DFT results

compound	space group	case	functional	remark	mean atomic volume [Å3/atom]	measured
Co2Ti3Si3	Cmcm	uniaxial strain ε = +2.4% along [010]	r2SCAN meta-GGA	-	14	-
wolframite-type WMgO4	P2/c	-	HSE06 hybrid DFT	-	11	volume = 10.98 Å³/atom (diffraction)
Cu3TaZr2	P4/mmm	-	DFT (PBEsol)	-	16	-
Au2Lu	P6/mmm	uniaxial strain ε = +1.2% along [0001]	HSE06 hybrid DFT	-	21	-
SmSb2O4Cl	P4/mmm	-	HSE06 hybrid DFT	-	16	-
AlBN2	R3m	-	r2SCAN meta-GGA	-	8	-
In2TlNaCl4	P2/m	-	DFT (PBEsol)	-	29	-
HfSiC2	Pmm2	-	r²SCAN+rVV10	-	12	-
NbTa2AsO10	Cm	-	DFT (PBEsol)	-	13	-
Ta5Cr4	I4/mmm	-2% biaxial strain in the (110) plane	DFT (PBEsol)	-	15	-
SeO2	Pmc21	-1% isotropic strain within the (010) plane	CHGNet 0.3.0+D3(BJ) (machine-learned potential)	doubtful: it relaxed to a cell whose proportions differ from the given one's by over 8%	13	unstrained SeO2 (P42/mbc): volume = 14.75 Å³/atom (286 K, diffraction)
Cd4Mg3S6Se	R3m	-	DFT (PBEsol)	-	24	-
Al4NiTi	F222	-	HSEsol+SOC	-	15	-
Mn3P	I-4	uniaxial strain ε = +0.8% along [001]	r2SCAN meta-GGA	doubtful	13	unstrained Mn3P (I-4): volume = 12.13 Å³/atom (diffraction)
In6AlP5Sb2	R3m	-1.2% biaxial strain in the (0001) plane	DFT (PBEsol)	-	27	-
Mo2PbSrO8	I-4	uniaxial strain ε = -0.8% along [001]	HSE06 hybrid DFT	-	15	-
Pt9Mn2Mg	P4/mmm	-	DFT (PBEsol)	-	15	-
PdGa	Pm-3m	-	rev-vdW-DF2	-	15	PdGa (P213): volume = 14.68 Å³/atom (295 K, diffraction)
Nb2SnPb3O9	P4/mmm	external pressure of 1.5 GPa	DFT (PBEsol)	-	13	-
PdZr2S6	P-1	-	rev-vdW-DF2	-	20	-
Ag3Au2	Immm	-	DFT (PBEsol)	-	17	-
AlCuSiTe4	I-4	-	r2SCAN meta-GGA	-	30	-
InZnPd4Sc2	C2/m	R-3m ordered phase	r2SCAN meta-GGA	-	17	-
Bi2Se2Te	I4/mmm	-	r2SCAN meta-GGA	-	31	Bi2Se2Te (R-3m): volume = 29.43 Å³/atom (diffraction)